Calculated properties

Within rVV10, C14H8Hg2I4S6 in P-1 (+0.75% biaxial strain in the (001) plane) is found to have a calculated energy gap of 1.60 eV.
Within r2SCAN meta-GGA, ZrPd2NiGe2 in P-4m2 is found to have a calculated energy gap of 0.00 eV.
Within DFT (PBEsol), Co3Ni3Ge2Si4 in Pm (at 8 GPa) is found to have an atomic volume of 11.2 Å3/atom.
Within DFT (PBEsol), cubic Laves phase NbCo2 is found to have a mean density of states in a window of roughly ±0.2 eV centred on E_F of 1.573 states/eV per atom, a polycrystalline shear modulus in the Voigt-Reuss-Hill approximation of 130.3 GPa, an E_VRH of 335.0 GPa, a c11 of 402.1 GPa, a c12 of 189.8 GPa and a c44 of 149.3 GPa. Experiment gives it a Young's modulus of 290 GPa (nanoindentation).
RuIrNi2Al4 in Pmm2 (+0.75% biaxial strain in the (001) plane) was studied in PET-OMat-S (machine-learned potential), where its E(ε) − E(0) equals 1.534 meV/atom and its average of the two in-plane principal stresses (tension taken as positive) equals 2.507 GPa.
A15 Nb3Ge in Pm-3n (-1.5% biaxial strain in the (111) plane) was studied in AM05 (remark: doubtful: the cells may differ in a second way, such as a distortion that only some of them made, so their differences needn't come from the stated change), where its mean density of states in a window of roughly ±0.2 eV centred on E_F equals 1.290 states/eV per atom.
Within HSE06 hybrid DFT, Ti2P2O9 in P21/c (+0.8% uniaxial strain along [010]) is found to have a calculated lowest direct bandgap of 4.773 eV.
Within r2SCAN meta-GGA, Mg2HgCdSe4 in P3m1, trigonal is found to have a calculated energy gap of 1.02 eV.